First-principles data

[LAK] ScAuGa [#186], ε_biax = +1.6% in the (0001) plane, all other strains zero: density of states within about 0.2 eV of the Fermi energy = 0.608 states/eV per atom
[rev-vdW-DF2] PbCdTe2 [Cm] (remark: doubtful): density of states within about 0.2 eV of the Fermi energy = 0.215 states/eV per atom
[SCAN] BaSnCSe [#160], under an applied pressure of 2 GPa (remark: doubtful): density of states within about 0.2 eV of the Fermi energy = 0.216 states/eV per atom
[PBE] Hf2ZrC3 [P-3m1]: density of states within about 0.2 eV of the Fermi energy = 0.142 states/eV per atom
[PBE] vanadium monoboride [#63], lattice parameters set to MoB values: density of states within about 0.2 eV of the Fermi energy = 0.383 states/eV per atom, average electron speed at the Fermi level = 3.343 10⁵ m/s
[LDA] VNb₂GeSi₅ [#107], under an applied pressure of 3 GPa: density of states within about 0.2 eV of the Fermi energy = 0.337 states/eV per atom
[PBEsol] SnC6 [P6/mmm] (remark: doubtful: it relaxed to a cell whose proportions differ from the given one's by over 8%): density of states within about 0.2 eV of the Fermi energy = 0.247 states/eV per atom
[vdW-DF-cx] ZrVN₂ [#166]: density of states within about 0.2 eV of the Fermi energy = 0.503 states/eV per atom, average electron speed at the Fermi level = 4.274 10⁵ m/s
[PBE] SnPtCo₂O₄ [#12], ε_biax = +1.6% in the (001) plane, all other strains zero: density of states within about 0.2 eV of the Fermi energy = 0.249 states/eV per atom
[PW91] tantalum digermanide [#139], under an applied pressure of 3 GPa: density of states within about 0.2 eV of the Fermi energy = 0.280 states/eV per atom, average electron speed at the Fermi level = 7.781 10⁵ m/s
[PBEsol] CoNi₃GeSi₃ [#6], under an applied pressure of 1.5 GPa: density of states within about 0.2 eV of the Fermi energy = 0.274 states/eV per atom
[WC] CuAl₄ [#68], under an applied pressure of 10 GPa: density of states within about 0.2 eV of the Fermi energy = 0.305 states/eV per atom
[PBE] L10 TiRh: density of states within about 0.2 eV of the Fermi energy = 1.238 states/eV per atom, average electron speed at the Fermi level = 3.546 10⁵ m/s
[PBEsol] NiPdGe2 [P21/m]: density of states within about 0.2 eV of the Fermi energy = 0.338 states/eV per atom
[PBEsol] Ni₂Al₅ [#139]: density of states within about 0.2 eV of the Fermi energy = 0.331 states/eV per atom
[PBE] BaSrTiRuO₆ [#99], -2.25% (110) biaxial strain: density of states within about 0.2 eV of the Fermi energy = 0.383 states/eV per atom, E_strained − E_unstrained = 14.32 meV per atom, average in-plane normal stress (+ tensile, − compressive) = -8.050 GPa
[r²SCAN] delta-TiCu, under uniaxial strain of +1.2% in the [100] direction: density of states within about 0.2 eV of the Fermi energy = 1.146 states/eV per atom, average electron speed at the Fermi level = 3.988 10⁵ m/s, E_strained − E_unstrained = -1.277 meV per atom, axial stress under uniaxial loading (tensile positive) = -1.377 GPa
[PBEsol] TiCoSi₄ [#22], under an applied pressure of 20 GPa: density of states within about 0.2 eV of the Fermi energy = 0.631 states/eV per atom
[PBEsol] MoVP₂I₂ [#187], under an applied pressure of 1.5 GPa: density of states within about 0.2 eV of the Fermi energy = 1.559 states/eV per atom, largest atomic spin magnetic moment = 0.017 μB
[AM05] L10 FeNi [P4/mmm]: density of states within about 0.2 eV of the Fermi energy = 0.647 states/eV per atom, average electron speed at the Fermi level = 4.546 10⁵ m/s, spin polarization near E_F = -28.71 %, largest atomic spin magnetic moment = 2.543 μB [experimental value: FeNi (alloy, Fm-3m): ordered moment 2.6 μB (for Fe, neutron diffuse scattering)]
[PBE] NiCu₂ [#139], lattice parameters set to PtCu₂ values (remark: doubtful): density of states within about 0.2 eV of the Fermi energy = 0.640 states/eV per atom
[PBEsol] bismuth phosphide [#187]: density of states within about 0.2 eV of the Fermi energy = 0.477 states/eV per atom, total-energy difference E − E_R3m = 178.8 meV per atom
[r²SCAN] ZrHfSi₂ [#59]: density of states within about 0.2 eV of the Fermi energy = 0.374 states/eV per atom
[LDA] Nb₃Mo₃AgAl [#25], under uniaxial strain of +2.4% in the [010] direction: density of states within about 0.2 eV of the Fermi energy = 1.083 states/eV per atom
[MS2] TaNbVC2 [R3m]: density of states within about 0.2 eV of the Fermi energy = 0.369 states/eV per atom
[RPBE] VTiCN [R3m], +2% uniaxial strain along [1-100], other dimensions held: density of states within about 0.2 eV of the Fermi energy = 0.431 states/eV per atom, average electron speed at the Fermi level = 4.248 10⁵ m/s
[PBEsol] HfZr₃CN₃ [#160], under uniaxial strain of +1% in the [11̄00] direction: density of states within about 0.2 eV of the Fermi energy = 0.305 states/eV per atom, E_strained − E_unstrained = 1.358 meV per atom, axial stress under uniaxial loading (tensile positive) = 3.735 GPa
[PBEsol+D3(BJ)] LiCu₂ [#164]: density of states within about 0.2 eV of the Fermi energy = 0.290 states/eV per atom, average electron speed at the Fermi level = 9.359 10⁵ m/s
[PBEsol] ScRuZn₂ [#225]: density of states within about 0.2 eV of the Fermi energy = 1.048 states/eV per atom, average electron speed at the Fermi level = 3.430 10⁵ m/s
[BLYP] CoNiB₂ [#38], -3% (001) biaxial strain: density of states within about 0.2 eV of the Fermi energy = 0.477 states/eV per atom, average electron speed at the Fermi level = 3.629 10⁵ m/s
[revPBE] ZrTiSi₂ [#31], -3% (001) biaxial strain: density of states within about 0.2 eV of the Fermi energy = 0.318 states/eV per atom
[PBE] TaVS5 [Pm], at 10 GPa: density of states within about 0.2 eV of the Fermi energy = 0.538 states/eV per atom